Calculated properties

formula	space group	case	lab value	theory	remark	result
Bi1 K2 Nb1 O6	Fm-3m, #225	-	-	PET-OMAD-S (machine-learned potential)	without LO-TO splitting	highest phonon wavenumber at q = 0 (without LO–TO splitting) 787 cm⁻¹
PbHg3TeSe3	Cm	on the lattice of CdHg3TeSe3	-	GGA-PBEsol	without LO-TO splitting	highest phonon wavenumber at q = 0 (without LO–TO splitting) 183 cm⁻¹
In2Ga4PAs5	Pmm2	-	-	HSE	-	computed bandgap energy 1.0 eV
Al4 N2 P1 Sb1	Pm, #6	-	-	HSE12	-	computed bandgap energy 0.0 eV
ordered MgTe0.5Se0.5	Pmc2_1, #26	-	-	GGA-PBEsol	-	volume 30 Å^3/atom
C1 Pb4 Si3	P3m1, #156	-	-	OFR2	-	volume 27 Å^3/atom
InGaZnO4 (IGZO)	R3m, #160	[11-20] axis strained uniaxially by -1.5%	-	optB88-vdW	-	volume 12 Å^3/atom
ordered Zr0.5Ti0.5SeTe	P3m1, #156	-	-	HSE06+D3(BJ)	without LO-TO splitting	highest phonon wavenumber at q = 0 (without LO–TO splitting) 308 cm⁻¹
ZnSiN2 (zinc silicon nitride)	R-3m, #166	[11-20] axis strained uniaxially by +0.5%	-	PBEsol on HSE06 bands + SOC	-	one-third of the trace of the electron mobility tensor at room temperature 137.5 cm²/(V s); electron mobility parallel to the applied stress at room temperature 142.1 cm²/(V s); average μ_e perpendicular to the stress direction at room temperature 135.2 cm²/(V s)
monoclinic silver(I) carbonate	-	at 4 gigapascals	Ag2CO3 (P21/m) at ambient pressure: volume = 12.57 Å³/atom (diffraction)	GGA-PBEsol	-	volume 12 Å^3/atom
As7 Ge4 N1	R3, #146	at the lattice parameters of Si4As7N	-	r²SCAN	without LO-TO splitting	highest phonon wavenumber at q = 0 (without LO–TO splitting) 493 cm⁻¹
inverse perovskite Ti3InN	-	-	-	HSE	-	volume 14 Å^3/atom